Task: estimate the linear response in r²SCAN result for orthorhombic Ni4Tb3Si4 (No. 71).
Answer: λep 0.57

Task: estimate the r²SCAN+rVV10 result for rhombohedral In3ScO6 (No. 146).
Answer: density 6.50 g/cc, E_compound − E_competing phases 33 meV per atom and atomization energy per atom 5.28 eV atom⁻¹

Task: estimate the r²SCAN+rVV10 result for Ba3ThS7 (Imm2).
Answer: E_f -2.04 eV atom⁻¹

Task: estimate the PBEsol, from the optical spectrum result for orthorhombic ZrSc2N3 (No. 71) (wavelength: 633, thickness: 10).
Answer: ωp,intra 5.66 eV

Q: What does r2SCAN give for orthorhombic Ti4MgN5 (No. 71)?
A: The ρ(300 K) is 33.8 micro-ohm cm.

Q: What does r2SCAN give for tetragonal SnAg2Pd5 (No. 139)?
A: The V/N is 16.0 Å³ per atom.

Task: estimate the r2SCAN result for hexagonal Ru3Mn (No. 194).
Answer: density 11.04 g/cc, E_compound − E_competing phases 34 meV per atom, atomization energy per atom 5.55 eV atom⁻¹ and N(EF) 0.70 per eV per atom

Task: estimate the r²SCAN, from the optical spectrum result for orthorhombic AlReSc (No. 74).
Answer: ωp,intra 4.74 eV

Q: What does Meep, on r²SCAN give for Sr3Au4Sn4 (Immm)?
A: The WGP ER (λ = 365 nm) is 25.6 dB and the TM transmittance of the wire-grid polarizer at 365 nm is 66 %.

Q: What does r²SCAN+rVV10 give for trigonal Nb6HgTe8 (No. 147)?
A: The density is 8.09 g/cc, the E_compound − E_competing phases is -6 meV per atom, the atomization energy per atom is 4.63 eV atom⁻¹ and the N(EF) is 0.42 per eV per atom.

Q: What does HSE06 give for chalcopyrite ZGP?
A: The calculated energy band gap is 1.89 eV.
Experimentally, it has a band gap of 2.05 eV (experimental pseudodirect gap quoted from Landolt-Börnstein).

Task: estimate the HSE06 result for tetragonal ordered Mg0.2Zn0.8Se (No. 82).
Answer: calculated energy band gap 2.58 eV